formula	symmetry	system	functional	atomic volume [Å3/atom]	measured
Cd<sub>6</sub>S<sub>3</sub>Se<sub>2</sub>Te	P4/mmm	under 6 GPa pressure	CHGNet 0.3.0 (machine-learned potential)	21.8	-
NbTiN2	P-6m2	-	DFT-PBEsol	10.1	-
ordered LaNiGa<sub>1.5</sub>Al<sub>0.5</sub>	Amm2	-1.5% isotropic strain within the (010) plane	MACE-MPA-0 (machine-learned potential)	19.9	-
lanthanum indium nitride LaInN<sub>2</sub>	P4/mmm	-	PBEsol+D3(BJ)	15.3	-
chromium telluride Cr<sub>3</sub>Te<sub>4</sub>	C2/m	ISPIN = 1	DFT-PBEsol	19.2	-
Ti3HfCN3	R3m	+4.5% biaxial strain in the (0001) plane	DFT-r2SCAN	10.9	-
trinickel aluminide (Ni<sub>3</sub>Al)	Fm-3m	under 3 GPa pressure	DFT (LDA)	10.5	-
hafnium tin oxide HfSnO<sub>4</sub>	Cmmm	-1.5% [010] uniaxial strain	SCAN	12.0	-
zirconium monocarbide (ZrC)	P6<sub>3</sub>mc	relaxed from P63mc polymorph 1	DFT-PBEsol	15.9	ZrC (Fm-3m): volume 12.98 Å³/atom (298 K, diffraction)
CaMg<sub>2</sub>Bi<sub>2</sub> intermetallic	P-3m1	-1.5% [0001] uniaxial strain	DFT-r2SCAN	29.8	unstrained CaMg2Bi2 (P-3m1): volume 29.76 Å³/atom (diffraction)
calcium phosphide Ca<sub>2</sub>P	R-3m	-	DFT (LDA)	32.5	-
cubic BFO	-	-	DFT-PBE	11.4	BiFeO3 (R3c): volume 12.40 Å³/atom (10 K, diffraction)
gallium(III) antimonide (GaSb)	-	-	DFT-PBE	29.9	-
cadmium zinc selenide Cd<sub>2</sub>ZnSe<sub>3</sub>	P3m1	-	DFT-PBEsol	26.2	-
tin molybdenum sulfide SnMoS<sub>4</sub>	P-6m2	-	PBE+D3(BJ)	19.5	-
ordered Sn<sub>0.5</sub>Ge<sub>0.5</sub>Se	R-3m	-3% isotropic strain within the (11-20) plane	PET-OMat-S (machine-learned potential)	24.3	-